DFT results

N12-SX predicts that Mg₃Cd₃S₄Se₂ (space group #12) has a calculated minimum direct energy gap of 1.965 eV.

rVV10 gives ScOI (space group #12) an electron effective mass m* of 1.59 mₑ.

r²SCAN+SOC predicts that NbHf₄N₄ (space group #87) has a calculated Eg of 0.00 eV.

In the lab, unstrained Mg2Ge (Fm-3m) shows a band gap of 0.57 eV (0 K, indirect). HSE06 predicts that cubic Mg₂Ge ((111) in-plane biaxial strain of +2%) has a calculated Eg of 0.42 eV.

PBEsol gives FeAlO₃ (space group #161) (remark: not the ground state) a largest local spin magnetic moment μ_spin of 4.001 μ_B.

HSE12 gives Zn₄CoMn (space group #71) (constrained to the MnRuZn₄ lattice) a mean density of states in a window of roughly ±0.2 eV centred on EF of 0.198 states/eV per atom, a spin polarisation of the electronic states near the Fermi level of -19.16 % and a largest local spin magnetic moment μ_spin of 4.307 μ_B.

PBEsol gives Cu₂Y₃GdO₈ (space group #38) (uniaxially strained by +2% along [010], zero transverse strain) an average nearest-neighbor distance ⟨dNN⟩ of 2.110 Å, a min. O–1NN distance of 1.933 Å and a distance from oxygen to the furthest atom in its first coordination sphere of 2.264 Å.

r2SCAN gives CuPtW₆ (space group #123) a V/N of 15.3 Å3/atom.

r2SCAN predicts that RhLiCs₂F₆ (space group #164) has a formation energy from the elements of -2.68 eV/atom.

As measured, Fe2Sr2O5 (Ima2) has a band gap of 2.0 eV (film, optical transmission edge). r²SCAN+rVV10 gives brownmillerite Fe₂Sr₂O₅ (space group #57) (uniaxially strained by -0.8% along [010]) a calculated Eg of 0.00 eV.

HSE06 predicts that Mn₈CrVTa₆ (space group #139) has a wavenumber of the lowest-lying optical phonon at the Brillouin zone centre (negative if imaginary) of 75.85 cm^-1.

PBEsol predicts that NiVSi (space group #62) (uniaxially strained by -1.2% along [001]) has a mean density of states in a window of roughly ±0.4 eV centred on EF of 0.805 states/eV per atom, an E_strain of 1.269 meV atom⁻¹ and a uniaxial stress σ (positive in tension) of -2.861 GPa.

PBEsol predicts that AlAgY (space group #44) has a θD^el of 326.0 K.

vdW-DF-C09 predicts that FeGe₂F₆ (space group #2) has a magnetic moment per atom of 0.44 Bohr magnetons per atom.

SevenNet-l3i5 (machine-learned potential) predicts that Ga₂AuAgSe₄ (space group #82) has a formation energy from the elements of -0.37 eV/atom.

MACE-MPA-0+D3(BJ) (machine-learned potential) gives ZnMgSiO₄ (space group #8) a formation energy from the elements of -2.39 eV/atom.

In the lab, unstrained InAgS2 (chalcopyrite, I-42d) shows a band gap of 1.9 eV. HSE06 gives chalcopyrite InAgS₂ (space group #122) (+2.25% biaxial strain in (001), no Poisson relaxation) a calculated minimum direct energy gap of 1.515 eV.

MACE-MPA-0 (machine-learned potential) predicts that Ni₄Pt₄Fe₅ (space group #87) (under an applied pressure of 2 GPa) has a V/N of 12.9 Å3/atom.

vdW-DF-C09 predicts that SnAu₄GeSb₂ (space group #74) (Imma configuration, 62% heteroatomic pairs) (remark: doubtful: it includes the strain energy of another functional's geometry) has an energy per atom referenced to the P2/m atomic arrangement of 0.336 meV atom⁻¹.

MACE-MPA-0 (machine-learned potential) gives Ba₃P₂O₂Se₆ (space group #164) a wavenumber of the lowest-lying optical phonon at the Brillouin zone centre (negative if imaginary) of -31.84 cm^-1.

rev-vdW-DF2 gives CoTaTe₂ (space group #14) (under an applied pressure of 3 GPa) a mean density of states in a window of roughly ±0.4 eV centred on EF of 0.753 states/eV per atom.

LDA gives MnAl6Ge2 (space group P-62m) (on the lattice of MnAl6Sn2) a mean density of states in a window of roughly ±0.2 eV centred on EF of 0.355 states/eV per atom, a spin polarisation of the electronic states near the Fermi level of 8.35 %, a largest local spin magnetic moment μ_spin of 0.533 μ_B, an E_MAE (easy axis > 0) of 0.001 meV atom⁻¹, a MCA energy density (+ easy axis, − easy plane) of 0.011 MJ/m³ and an orbital moment of the most magnetic element of 0.004 μ_B.

OFR2 gives Rh₃CaGe₂ (space group #191) (uniaxially strained by -1% along [0001]) an E_strain of 2.050 meV atom⁻¹ and a uniaxial stress σ (positive in tension) of -2.486 GPa.

PBEsol gives Ga₃Fe₄Ge (space group #123) a magnetic moment per atom of 0.20 Bohr magnetons per atom.